First-principles data

Q: What does DFT-LDA give for 2H-WSe₂ (strained +4.5% in shear between [11-20] and [0001]) (remark: without LO-TO splitting)?
A: The highest Γ-point phonon frequency is 311 cm-1.
Measurements on unstrained WSe2 (P63/mmc) find a highest zone-centre phonon of 310 cm⁻¹ (resonant Raman scattering).

Q: What does DFT (PBEsol) give for ZnNb₂Sc (P4/mmm, no. 123) (remark: without LO-TO splitting)?
A: The highest Γ-point phonon frequency is 254 cm-1.

Q: What does r2SCAN meta-GGA give for TiMo₂Si₃ (Amm2, no. 38) (remark: without LO-TO splitting)?
A: The highest Γ-point phonon frequency is 399 cm-1.

Task: estimate the PET-OMat-S (machine-learned potential) result for Mo₉W₂Nb (Immm, no. 71) (ε_biax = +1.5% in the (010) plane, all other strains zero) (remark: without LO-TO splitting).
Answer: highest Γ-point phonon frequency 242 cm-1

Q: What does r2SCAN meta-GGA give for Al₃Ga₂As₅ (I-4m2, no. 119) (remark: without LO-TO splitting)?
A: The highest Γ-point phonon frequency is 395 cm-1.

Task: estimate the rVV10 result for Al₂S₂ClBr (Cm, no. 8) (+2.4% equibiaxial strain in (010)) (remark: without LO-TO splitting).
Answer: highest Γ-point phonon frequency 536 cm-1

Q: What does r2SCAN meta-GGA give for MnTaBa₂O₆ (Fm-3m, no. 225) (remark: not the ground state; without LO-TO splitting)?
A: The highest Γ-point phonon frequency is 769 cm-1.

Q: What does DFT (PBEsol) give for M-TaYO₄ (at 1.5 GPa) (remark: without LO-TO splitting)?
A: The highest Γ-point phonon frequency is 809 cm-1.
In the lab, TaYO4 (C2/c) at ambient pressure shows a highest zone-centre phonon of 825 cm⁻¹ (powder, Raman at room temperature).

Q: What does DFT (PBEsol) give for CuAgAsO₄ (I-4, no. 82) (remark: without LO-TO splitting)?
A: The highest Γ-point phonon frequency is 738 cm-1.

Q: What does r2SCAN meta-GGA give for Zn₂Li₂AsP (Cm, no. 8) (remark: without LO-TO splitting)?
A: The highest Γ-point phonon frequency is 342 cm-1.

Q: What does optB88-vdW give for WAlS4 (Cmmm) (+1.8% shear strain between [100] and [001]) (remark: without LO-TO splitting)?
A: The highest Γ-point phonon frequency is 431 cm-1.

Task: estimate the rVV10 result for GaCl (C2/m, no. 12) (remark: without LO-TO splitting).
Answer: highest Γ-point phonon frequency 291 cm-1

Task: estimate the r2SCAN meta-GGA result for Sc2TlO4F (C2/m) (remark: without LO-TO splitting).
Answer: highest Γ-point phonon frequency 600 cm-1

Q: What does MACE-MPA-0 (machine-learned potential) give for Rb2KInBr4 (P2/m) (remark: without LO-TO splitting)?
A: The highest Γ-point phonon frequency is 105 cm-1.

Q: What does SevenNet-l3i5 (machine-learned potential) give for Cd₅S₃Se₂ (I-4m2, no. 119) (remark: without LO-TO splitting)?
A: The highest Γ-point phonon frequency is 258 cm-1.

Task: estimate the r²SCAN+rVV10 result for HfZrS₃Te (P3m1, no. 156) (+0.5% equibiaxial strain in (0001)) (remark: without LO-TO splitting).
Answer: highest Γ-point phonon frequency 320 cm-1